{"compound": "tetragonal tantalum disilicide (TaSi2)", "space_group": "I4/mmm", "experimental value": "TaSi2 (P6222): plasma energy 2.6 eV (Drude fit to optical constants)", "method": "r²SCAN, from the Fermi surface", "average unscreened plasma frequency [eV]": 5.88}
{"compound": "cubic NbTa3", "space_group": "Fm-3m", "method": "r²SCAN+rVV10, from the Fermi surface", "average unscreened plasma frequency [eV]": 8.82}